First-principles data

PET-OMAD-S (machine-learned potential) run on cubic CdSe [F-43m], -1% biaxial strain in the (001) plane finished: strain energy = 0.733 meV per atom, mean in-plane normal stress in the tension-positive convention = -0.418 GPa
PET-MAD-S 1.6 (machine-learned potential) run on Li2O [Fm-3m] finished: mean atomic volume = 8.0 Å³ per atom; vs measured: volume 8.22 Å³/atom (diffraction)
PBEsol run on rock-salt CaSe [Fm-3m], -3% biaxial strain in the (001) plane (remark: without LO-TO splitting) finished: highest phonon wavenumber at q = 0 (without LO–TO splitting) = 222 cm-1; vs measured: unstrained CaSe (Fm-3m): highest zone-centre phonon 168 cm⁻¹ (single crystal, infrared reflection)
PET-OMat-S (machine-learned potential) run on rock-salt SrTe [Fm-3m], -0.8% biaxial strain in the (001) plane finished: strain energy = 1.316 meV per atom, mean in-plane normal stress in the tension-positive convention = -0.703 GPa